| crystal | space group | experiment | theory | volume per atom [Å³/atom] |
|---|---|---|---|---|
| CO2 | Cc | CO2 (Pa-3): volume = 14.82 Å³/atom (150 K, diffraction) | r²SCAN | 8 |
| AuBiAs | P3m1 | - | rMS-RPBEl | 24 |